DFT results

[r²SCAN] Ba4Fe4O11 (P1): net magnetic moment μ = 0.0 μB per atom
[RPBE] TiAsTe (Immm) (remark: +0.95 eV on another face): nitrogen adsorption energy calculated with the RPBE functional = 1.27 eV
[r²SCAN+rVV10] Na3OI (P6_3/mmc): calculated band gap = 2.4 eV
[r²SCAN] CdZn2S3 (011) (C222_1): γ_surf = 0.5 J/m²
[LDA] Sc4Mg3Cu (P4/mmm): shear modulus = 29 GPa, modulus of elasticity in tension = 76 GPa
[r²SCAN] ScMoO4 (Pbcn): bulk modulus B = 188 GPa
[r²SCAN+U] Ca8La8Co7CrNb8O48 (P1): net magnetic moment μ = 0.0 μB per atom
[PBE0] ordered Ba3.75Ca0.25OF6 (Cm): mean atomic volume = 21 Å^3/atom
[r²SCAN] PdAuO2 (C2/m): mass per unit volume = 10.04 g/cm³, decomposition energy (negative if stable) = 41 meV per atom, cohesive energy E_c = 3.64 eV/atom, D(E_F) = 0.10 per eV per atom
[r²SCAN+U] K6MnF8 (Fm-3m): shear modulus = 18 GPa, modulus of elasticity in tension = 46 GPa
[G0W0@r²SCAN] orthorhombic CaHfO3 (Pnma), start: r²SCAN: minimum direct band gap E_g (G0W0 on r2SCAN) = 6.88 eV, offset of the smallest direct gap above the band gap in G0W0 starting from r2SCAN = 0.00 eV
[r²SCAN+U] MgFeCrO4 (P4_122): net magnetic moment μ = 0.3 μB per atom
[r²SCAN+rVV10] MgAu7 (Fm-3m): E_form = -0.2 eV/atom
[r²SCAN] La3Au4 (R-3): mass per unit volume = 11.11 g/cm³, decomposition energy (negative if stable) = -12 meV per atom, cohesive energy E_c = 4.54 eV/atom, D(E_F) = 0.72 per eV per atom
[r²SCAN] ErNbSi (P4/nmm) (remark: 4f moments left out): max. atomic moment = 0.19 μ_B, magnetization = 0.12 T, abs((N_↑ − N_↓)/(N_↑ + N_↓)) at E_F = 26 %
[r²SCAN] Sc7Ga2Te2 (Imm2): mass per unit volume = 4.70 g/cm³, decomposition energy (negative if stable) = 17 meV per atom, cohesive energy E_c = 4.29 eV/atom, D(E_F) = 0.57 per eV per atom
[HSE06 with spin-orbit coupling where it matters, at 300 K] Sr3Zr2O7 (Ccce): n-type DOS effective mass m_d* at the HSE06 level = 1.25 m0
[r²SCAN+rVV10] spinel MgIn2S4 (100): valence band maximum below the vacuum level = 6.1 eV
[r²SCAN] Ho4Ga3Ge (Pmm2): E_form = -0.8 eV/atom
[r²SCAN] BaCu3O4 (001) (Cmmm): DFT-r2SCAN OH adsorption energy = 0.14 eV, DFT-r2SCAN OOH adsorption energy = 3.51 eV, r2SCAN adsorption energy difference (OH minus OOH) = -3.376 eV
[r²SCAN+rVV10] 6R-TaS2 (R3m): mean atomic volume = 19 Å^3/atom; vs experiment: TaS2 (Fmm2): volume = 35.06 Å³/atom (diffraction)
[r²SCAN] HfBe8Sn7As16 (102) (I-4) (remark: may be polar): γ_surf = 0.9 J/m²
[r²SCAN] Nb3Ru5B2 (311) (P4/mbm): γ_surf = 3.0 J/m²
[HSE06+D3] NaNdTi2O6 (Pmn2_1): E_form = -3.2 eV/atom
[the study of a defect (r²SCAN, along one configuration coordinate)] MgO2 (Pa-3), Na on Mg's site: full width at half maximum of the defect emission at room temperature = 0.92 eV, defect Huang-Rhys factor S = 14.3
[HSE06] Ca2V3O8 (C2/m): calculated band gap = 2.5 eV
[r²SCAN] LiLaPd2 (Pmmn): mass per unit volume = 7.35 g/cm³, decomposition energy (negative if stable) = 45 meV per atom, cohesive energy E_c = 4.07 eV/atom, D(E_F) = 0.33 per eV per atom
[r²SCAN] eulytite (Bi4Si3O12), (110) surface: valence band maximum below the vacuum level = 6.5 eV
[r²SCAN] Mg3Ga2S6 (R-3m): mean atomic volume = 20 Å^3/atom
[r²SCAN] Ta2NiGe (P2_1/m): mean atomic volume = 15 Å^3/atom
[HSE06 with spin-orbit coupling where it matters, over all directions] Mg2GaPN4 (I-4): effective mass of electrons = 0.51 m0
[r²SCAN] PtGe2 (Fm-3m): mean atomic volume = 18 Å^3/atom; vs experiment: PtGe2 (Pnnm): volume = 17.39 Å³/atom (diffraction)